First-principles data

* GeTe (germanium telluride) in P6$_{3}$mc, hexagonal: DFT (LDA) mean atomic volume 32.2 Å^3/atom; vs lab value: GeTe (Fm-3m): volume = 27.16 Å³/atom (diffraction)
* Al$_{2}$PAs in Pmn2$_{1}$, orthorhombic, -0.8% biaxial strain in the (001) plane: DFT-PBEsol mean atomic volume 21.4 Å^3/atom
* Cd2PI in R3m, -1% biaxial strain in the (0001) plane: DFT (LDA) mean atomic volume 29.6 Å^3/atom
* cubic lanthanum aluminate: WC mean atomic volume 10.8 Å^3/atom; vs lab value: volume = 11.08 Å³/atom (diffraction)
* In$_{5}$Ga$_{3}$O$_{12}$ in P1, triclinic, -1% biaxial strain in the (001) plane: PET-OMAD-S (machine-learned potential) mean atomic volume 11.0 Å^3/atom
* Ge$_{2}$Si in Imm2, orthorhombic: PET-OMAD-S (machine-learned potential) mean atomic volume 21.7 Å^3/atom
* Fe$_{2}$CoNi$_{2}$ in I4mm, tetragonal: EAM (force field) mean atomic volume 11.2 Å^3/atom
* K$_{3}$TaO$_{8}$ in I$\bar{4}$2m, tetragonal, -1.5% biaxial strain in the (001) plane: PET-OMAD-S (machine-learned potential) mean atomic volume 14.7 Å^3/atom
* SrZn$_{2}$Sb$_{2}$ in P$\bar{3}$m1, trigonal: DFT-r2SCAN mean atomic volume 27.3 Å^3/atom; vs lab value: volume = 27.06 Å³/atom (diffraction)
* zinc-blende SiGe: DFT-PBEsol mean atomic volume 21.9 Å^3/atom
* Nb$_{4}$FeSi in P4/mcc, tetragonal: DFT (LDA) mean atomic volume 15.3 Å^3/atom
* K2MgF4 in I4/mmm: DFT-PBE mean atomic volume 15.5 Å^3/atom
* GdLaAg4Sn4 in P4mm: SevenNet-0 (machine-learned potential) mean atomic volume 24.7 Å^3/atom
* GaAlP$_{2}$ in P3m1, trigonal, +3% uniaxial strain along [0001]: MACE-MPA-0 (machine-learned potential) mean atomic volume 21.3 Å^3/atom
* FeNi$_{3}$GaAl$_{3}$ in P4mm, tetragonal: WC mean atomic volume 11.8 Å^3/atom
* CsRbBr$_{2}$ in P4/mmm, tetragonal: PBE+D3(BJ) mean atomic volume 37.9 Å^3/atom
* PbZnO$_{2}$ in P4/nmm, tetragonal: PBE+D3(BJ) mean atomic volume 18.1 Å^3/atom
* SnGeC$_{14}$ in P$\bar{4}$m2, tetragonal, +0.5% biaxial strain in the (001) plane: DFT-r2SCAN mean atomic volume 7.7 Å^3/atom
* Sn$_{2}$HfGeN$_{4}$ in Cm, monoclinic: MACE-MPA-0 (machine-learned potential) mean atomic volume 15.6 Å^3/atom
* Sn6GePb9 in R3m: DFT-PBE mean atomic volume 40.0 Å^3/atom
* antifluorite lithium telluride in Fm$\bar{3}$m, cubic: DFT-r2SCAN mean atomic volume 22.9 Å^3/atom; vs lab value: volume = 22.93 Å³/atom (diffraction)
* willemite-II silicon nitride in I$\bar{4}$3d, cubic, +2% uniaxial strain along [111]: GFN1-xTB (tight binding) mean atomic volume 10.5 Å^3/atom; vs lab value: unstrained Si3N4 (P63/m): volume = 10.40 Å³/atom (295 K, diffraction)
* Ge2Si3 in R-3m: DFT (LDA) mean atomic volume 20.4 Å^3/atom
* Nb5Si3 in P63/mcm, at 4 GPa: DFT-PBE mean atomic volume 16.0 Å^3/atom; vs lab value: Nb5Si3 (I4/mcm) at ambient pressure: volume = 15.91 Å³/atom (diffraction)
* NaCdSb in Pnma, orthorhombic, +1.6% biaxial strain in the (001) plane: DFT-r2SCAN mean atomic volume 27.3 Å^3/atom
* Fe3Ni20B6 in Fm-3m: DFT-PBE mean atomic volume 9.8 Å^3/atom
* inverse spinel MgGa2O4 in Imma, +1.5% uniaxial strain along [001]: PET-OMAD-S (machine-learned potential) mean atomic volume 10.2 Å^3/atom
* L10 FePt in P4/mmm: DFT-PBEsol mean atomic volume 13.5 Å^3/atom; vs lab value: volume = 13.80 Å³/atom (diffraction)
* WMoSe$_{4}$ in P$\bar{6}$m2, hexagonal: PBE+D3(BJ) mean atomic volume 19.8 Å^3/atom
* Ag$_{2}$CoAl in P3m1, trigonal, at 2.5 GPa: DFT-PBEsol mean atomic volume 14.3 Å^3/atom
* Ba$_{2}$LaAg$_{3}$O$_{6}$ in P4/mmm, tetragonal: DFT-PBEsol mean atomic volume 17.2 Å^3/atom
* LaLuY2O6 in Pm: DFT-PBE mean atomic volume 14.4 Å^3/atom